Computed values

## CoAsO4 [C2/m]
PET-OMAD-S+D3(BJ) (machine-learned potential) results
B$_0$: 76 GPa

## Zn$_3$Al$_2$S$_5$Se [R3], neutral Se$_\text{S}$ defect (site 1 of 3), 33-atom simulation cell, with respect to the elemental phases
HSE06 results
remark: doubtful: it includes the strain energy of another functional's geometry
defect formation energy: 0.36 eV

## LaIrAl6 [P4/mmm], neutral Ir-on-La antisite, 32-atom cell, from the pure elements
r2SCAN+SOC results
defect formation energy: 4.71 eV

## Ti$_3$Ir$_2$Pt [P4/mmm]
r2SCAN+SOC results
remark: doubtful: it includes the strain energy of another functional's geometry
ΔE$_f$: -0.94 eV per atom

## double perovskite MgLa$_2$GeO$_6$, Al$_\text{Ge}$ defect, 1/4 substitution
BLYP results
remark: doubtful: it includes the strain energy of another functional's geometry
substitution energy E$_{sub}$: -2.91 eV

## Co$_2$B [I4/mcm], Be$_\text{Co}$ defect, 1/16 substitution
HSE06 results
remark: doubtful: the cell isn't fully relaxed
substitution energy E$_{sub}$: -0.59 eV

## pyrite-type MgO$_2$, Re$_\text{Mg}$ defect, 1/8 substitution
HSE06 results
remark: doubtful: the cells may be in different spin or electronic states, so their differences needn't come from the stated change
calculated largest E$_g$ near the Fermi energy: 1.300 eV
experimental value: MgO2 (Pa-3): optical gap 4.41 eV (nanostructure, UV-Vis absorption)

## GaAlAsSb (11$\bar{2}$0) surface [R3m], film thickness 4.2 Å
PBEsol results
calculated minimum direct energy gap: 1.546 eV

## HfZrIr$_6$B [F$\bar{4}$3m]
MACE-MPA-0 (machine-learned potential) results
Voigt–Reuss–Hill shear modulus: 140.7 GPa
VRH-averaged elastic modulus E: 363.7 GPa
Γ-point frequency of the computational cell's topmost phonon branch: 633.7 cm⁻¹
enthalpy of mixing ΔH$_{mix}$ from the Fm$\bar{3}$m end members Zr$_2$Ir$_6$B and Hf$_2$Ir$_6$B: 2.200 meV/atom
isotropic Poisson ratio (VRH): 0.292
aggregate compressional wave velocity V$_P$: 5.172 km s⁻¹

## NbPdSi [Pnma], Li$_\text{Si}$ defect, dopant: Li, 12.5%
HSE06 results
DOS within ~0.4 eV of E$_F$: 0.396 states/eV per atom

## Pd$_8$Zn$_3$P$_2$ [Cmmm]
PET-OMAD-S (machine-learned potential) results
remark: doubtful: it relaxed to a cell whose proportions differ from the given one's by over 8%
lowest optical phonon frequency at Γ (imaginary shown as negative): 54.59 cm⁻¹

## Cd8PS5Te2 [P-42m], far pair
LDA results
largest atomic spin magnetic moment: 0.000 μB

## TaSiC$_2$ (010) surface [Cm], film thickness 6.5 Å
r2SCAN results
calculated bandgap energy: 0.00 eV

## Cu$_2$In$_2$S$_3$Te [C2], I$_\text{S}$ defect (site 1 of 2), dopant: I, 16.7%
AK13 results
calculated largest E$_g$ near the Fermi energy: 0.245 eV
calculated energy gap between occupied and unoccupied states: 0.000 eV

## TaNbN2 [P-3m1], O substituting for N (next to 6 Ta), 4.17% O
r2SCAN results
lattice constant a: 2.914 Å
lattice parameter c: 17.66 Å
doped-site bond distance d$_{avg}$, averaged over the 6 nearest neighbours: 2.292 Å
per-atom volume change ΔV/V$_0$: 0.041 %

## Mg$_4$Pd$_5$Au$_4$ [C2/m]
HSE06 results
DOS within ~0.4 eV of E$_F$: 0.281 states/eV per atom

## PtAl$_4$Ge (101) surface [P4/mmm], film thickness 13.8 Å
r2SCAN results
remark: doubtful
E$_{vac}$ − E$_F$: 3.99 eV

## Cu$_2$SnCl$_6$ [R$\bar{3}$], isolated sheet, 1-layer-thick film
HSE06+BSE results
E$_b$ (lowest direct exciton): 1.231 eV
energy of the first bright exciton: 1.375 eV

## Pb4SSe3 [C2/m], (010) surface, 8.6 Å film
HISS results
calculated minimum direct energy gap: 2.005 eV

## zircon-type ScVO$_4$ [I4$_1$/amd], Te$_\text{Sc}$ defect, 1/8 substitution
r2SCAN+rVV10 results
remark: doubtful
calculated largest E$_g$ near the Fermi energy: 1.740 eV
experimental value: undoped ScVO4 (I41/amd): optical gap 3.49 eV (77 K, lowest band of the luminescence excitation spectrum)

## Sc5CN4 [I4/m], (100) surface, 10.7 Å film
r2SCAN results
DOS within ~0.2 eV of E$_F$: 0.303 states/eV per atom

## rhombohedral LaCuO$_3$, Al$_\text{Cu}$ defect, 1/8 substitution
r2SCAN results
DOS within ~0.4 eV of E$_F$: 0.264 states/eV per atom

## La$_4$NiPdN$_4$ [Cmmm]
r2SCAN results
mean Pd–neighbor distance (2 nearest neighbors): 2.084 Å

## PbTi$_2$O$_5$ [Pmmn], neutral V$_\text{Pb}$ defect, cell size N$_{atoms}$ = 32
LDA results
remark: doubtful
calculated largest E$_g$ near the Fermi energy: 1.362 eV